Calculated properties

We ran LDA on an iridium-for-tungsten substitution in tetragonal WO3 (P4/nmm) (1 out of 8) (remark: doubtful: the moment doesn't fit the electron count, so bands are partly filled on this k-mesh) and found that its calculated max. energy gap near E_F is 0.279 eV and its calculated energy of the lowest unoccupied state relative to the highest occupied state is 0.000 eV. Experimentally, undoped WO3 (P21/c) has a band gap of 2.6 eV.
We ran DSH on Ba1 Br2 H1 (P2/m) and found that its calculated max. energy gap near E_F is 7.322 eV and its calculated energy of the lowest unoccupied state relative to the highest occupied state is 7.322 eV.
When Mg4 Rb1 Sb3 (P4/mmm) is calculated with HISS, the calculated max. energy gap near E_F is 1.415 eV and the calculated energy of the lowest unoccupied state relative to the highest occupied state is 1.415 eV.
When neutral helium in an interstitial position in Cs2 P2 Pt1 (Cmcm) (30-atom host supercell) is calculated with r²SCAN+D3(BJ), the calculated max. energy gap near E_F is 1.068 eV and the calculated energy of the lowest unoccupied state relative to the highest occupied state is 1.068 eV.
We ran GGA-PBEsol on a chlorine-for-selenium substitution in Ca1 La2 Se4 (I-42d) (1 out of 16) and found that its calculated max. energy gap near E_F is 1.628 eV and its calculated energy of the lowest unoccupied state relative to the highest occupied state is 0.000 eV.
We ran HSE06+D3(BJ) on a lead-for-tin substitution in Se5 Sn1 (C2/m) (1 out of 6) and found that its calculated max. energy gap near E_F is 0.481 eV and its calculated energy of the lowest unoccupied state relative to the highest occupied state is 0.481 eV.
We ran HSE on Cu2 Rb2 Te4 Ti1 (C222) and found that its calculated max. energy gap near E_F is 1.527 eV and its calculated energy of the lowest unoccupied state relative to the highest occupied state is 1.527 eV.
We ran PBEsol+U on O8 Sr3 V2 (R-3m) and found that its calculated max. energy gap near E_F is 3.872 eV and its calculated energy of the lowest unoccupied state relative to the highest occupied state is 3.872 eV. In the lab, O8 Sr3 V2 (R-3m) shows an optical gap of 3.75 eV (powder, diffuse reflectance edge).